Calculated properties

An isolated sheet of antimony trisulfide (uniaxially strained by +1.6% along a shortest lattice vector, transverse dimensions unchanged) was studied in HSE06@PBE, where its calculated band gap equals 1.14 eV.
Within DFT (LDA), 1T-vanadium ditelluride (No. 164) is found to have a volume of 22.7 Å³ per atom. As measured, VTe2 (C2/m) has a volume of 24.47 Å³/atom (diffraction).